| formula | space group | method | compression modulus [GPa] | experiment |
|---|---|---|---|---|
| Ir₃Ru₇ | P-6m2 | hybrid DFT (HSE06) | 377 | - |
| BiN₂STi₄ | P-6m2 | PET-OMAD-S (machine-learned potential) | 145 | - |
| ordered Hf₁.₅Zr₀.₅BiAs | P3m1 | PET-OMat-S (machine-learned potential) | 103 | - |
| AsCdGeP | Cc | DFT (PBEsol) | 67 | - |
| ScTiHf2Pd12 | I4/mmm | SevenNet-0 (machine-learned potential) | 160 | - |
| CaSc4Ga5 | P4/mmm | DFT (PBEsol) | 72 | - |
| Mg4Au6InHg | P2/m | PET-MAD-S 1.6 (machine-learned potential) | 84 | - |
| Ni4GeSi3 | Pmn21 | SevenNet-l3i5 (machine-learned potential) | 173 | - |
| CoSiV | R-3m | DFT (PBEsol) | 195 | - |
| SrMg2Rh2 | P4/mbm | PET-MAD-S 1.6 (machine-learned potential) | 72 | - |
| F₂NP | Cmc2₁ | r2SCAN+D3(BJ) | 16 | - |
| delafossite silver gallate | R-3m | DFT (PBEsol) | 156 | bulk modulus = 172 GPa (delafossite, powder, high-pressure X-ray diffraction) |